Calculations on SrZrB$_2$O$_6$ [R$\bar{3}$] (temperature: 300, mass of: Sr, mass: 40.1) with Boltzmann equation in r2SCAN, with Sr's mass set to 40.1 yield a share of the lattice thermal conductivity that is tunnelling between modes at 300 K by the Boltzmann equation in r2SCAN, with one element's mass changed of 6.72 %, a share of the heat-carrying phonons' scattering that is by four-phonon collisions at 300 K by the Boltzmann equation in r2SCAN, with one element's mass changed of 9.2 %, a free path beyond which half of the heat is carried at 300 K by the Boltzmann equation in r2SCAN, with one element's mass changed of 13.5 nm, a lattice thermal conductivity along a at 300 K by the Boltzmann equation in r2SCAN, with one element's mass changed of 6.08 W/(m K), a lattice thermal conductivity along b at 300 K by the Boltzmann equation in r2SCAN, with one element's mass changed of 6.08 W/(m K) and a lattice thermal conductivity along c at 300 K by the Boltzmann equation in r2SCAN, with one element's mass changed of 3.59 W/(m K). Calculations on ordered GeSe$_{0.5}$S$_{0.5}$ [Pmc2$_1$] with r2SCAN+rVV10 yield a density of 4.75 g/cm³, an energy above competing phases of 31 meV/atom and a cohesive energy of 3.70 eV/atom. Calculations on Ga$_2$MgTe$_4$ [I$\bar{4}$] with r2SCAN's bands fitted to HSE06's (with spin-orbit coupling) yield a band gap of the bands used, in HSE06 with spin-orbit coupling of 1.90 eV. With r2SCAN, we obtain for SnBe$_2$GeP$_4$ [I$\bar{4}$] a density of 3.70 g/cm³, an energy above competing phases of 15 meV/atom and a cohesive energy of 3.84 eV/atom. With r2SCAN, we obtain for In$_3$Sc$_7$ [Immm] (remark: the magnetic order is undecided) a largest atomic moment of 0.45 μB, a magnetisation of 0.19 T, a size of the spin polarisation at Fermi level of 69 % and a lead of parallel spins over the best other order of 2 meV per magnetic atom. Calculations on Zn$_2$MgS$_3$ [Cmc2$_1$] with Boltzmann equation in r2SCAN yield a share of the lattice thermal conductivity that is tunnelling between modes at 300 K by the Boltzmann equation in r2SCAN of 0.90 %, a ratio of the best direction's lattice thermal conductivity to the worst's at 300 K by the Boltzmann equation in r2SCAN of 1.16, a lattice thermal conductivity in its worst direction at 300 K by the Boltzmann equation in r2SCAN of 14.50 W/(m K), a mean width of the phonons, as a share of their frequency, at 300 K by the Boltzmann equation in r2SCAN of 1.33 % and a mean lattice thermal conductivity in r2SCAN at 300 K of 15.6 W/(m K). With r2SCANh, we obtain for ScAgSe$_2$ [P3m1] a theoretical least direct gap of 2.43 eV, a density of 5.41 g/cm³ and an energy above competing phases of 17 meV/atom. In experiments on ScAgSe2 (orthorhombic, AgErSe2 type, P212121), the density is 5.33 g/cm³ (X-ray density). Calculations on Co$_{25}$Ti$_4$ [I$\bar{4}$3m] with r2SCAN yield a density of 8.36 g/cm³, an energy above competing phases of 10 meV/atom, a cohesive energy of 4.82 eV/atom and a states at Fermi level of 0.95 per eV per atom. With r2SCAN, we obtain for V6RhCu [Pm-3] a net moment of 0.0 μB per atom. With Boltzmann equation in r2SCAN+rVV10, we obtain for famatinite-type Cu$_3$SbSe$_4$ (temperature: 300) (remark: without scattering by electrons) a mean lattice thermal conductivity in r2SCAN with dispersion forces at 300 K of 4.72 W/(m K), a lattice thermal conductivity in its worst direction at 300 K by the Boltzmann equation in r2SCAN of 4.12 W/(m K) and a ratio of the best direction's lattice thermal conductivity to the worst's at 300 K by the Boltzmann equation in r2SCAN of 1.22. As measured, it has a thermal conductivity of 2.91 W/(m K) (polycrystal, 300 K). With r2SCAN, we obtain for the (010) In$_2$Y$_5$O$_2$ surface [Imma] a surface energy of 0.9 J/m². Calculations on TaThN$_3$ [Pnma] with r2SCAN yield a shear modulus of 141 GPa and a Young's modulus of 358 GPa. Calculations on InCu$_4$Lu [P6$_3$mc] with r2SCAN yield a root-mean-square Fermi velocity of 5.24 10⁵ m/s, a plasma frequency along a of 2.07 eV, a plasma frequency along b of 2.07 eV and a plasma frequency along c of 2.84 eV. With PBE0, of the electrons alone, at long wavelengths, we obtain for Nb$_2$CaO$_4$ [Pbcm] a birefringence of 1.181 and a refractive index of 2.769. Calculations on Ni7Sn8 [P2/m] with r2SCAN yield a bulk modulus of 121 GPa. Calculations on the (102) surface of AgCuAl₂Te₄ [I4̄] with r2SCAN yield a surface energy of 0.4 J/m². Calculations on GaMg$_2$AgS$_4$ [Pmn2$_1$] (temperature: 600, bands: hse06, carriers: holes, doping: 19) with AMSET without the carriers' screening of phonons (r2SCAN's bands fitted to HSE06's, with spin-orbit coupling) yield a Seebeck coefficient with 10¹⁹ holes per cm³ at 600 K by AMSET of 589 μV/K, a peak power factor with holes at 600 K by AMSET of 3.1 μW/(cm K²), a peak power factor with holes at 600 K by AMSET along the best axis of 4.0 μW/(cm K²), a ratio of the best axis's peak power factor with holes at 600 K by AMSET to the worst axis's at that doping of 2.4 and a peak figure of merit with holes at 600 K for an assumed lattice of 0.17. Calculations on AlFeLa$_2$O$_6$ [P2$_1$/c] with r2SCAN+U yield a net moment of 0.0 μB per atom. With r2SCAN+DMFT at 600 K, we obtain for Sr5Ti5O13 [P-1] a resistivity's change with a tenth of the assumed scattering rate of 57 %. With phonons alone in r2SCAN, at 300 K, we obtain for D88 Zr$_5$Si$_3$ a mean free path of electrons at 300 K in r2SCAN, with any correction for spin-orbit coupling of 7.0 nm and a phonon-limited resistivity at 300 K of 38.57 μΩ cm. With r2SCAN, we obtain for HfTi3N4 [Cmmm] an energy of formation of -1.9 eV per atom. With DD-r2SCANH with spin-orbit coupling, we obtain for CuCdGaS3 [Cm] an excess of the least direct gap over the band gap by DD-r2SCANH of 0.00 eV. Calculations on La$_3$SbN$_2$ [C2/m] with r2SCAN yield a density of 6.48 g/cm³, an energy above competing phases of 299 meV/atom, a cohesive energy of 5.26 eV/atom and a states at Fermi level of 0.51 per eV per atom. With an optimally tuned hybrid (PBE-based), we obtain for beta-gallium(III) selenide [Cc] a tuned share of exact exchange at short range of 32.7 % and a spread of the Wannier function that it's tuned on of 2.47 Å².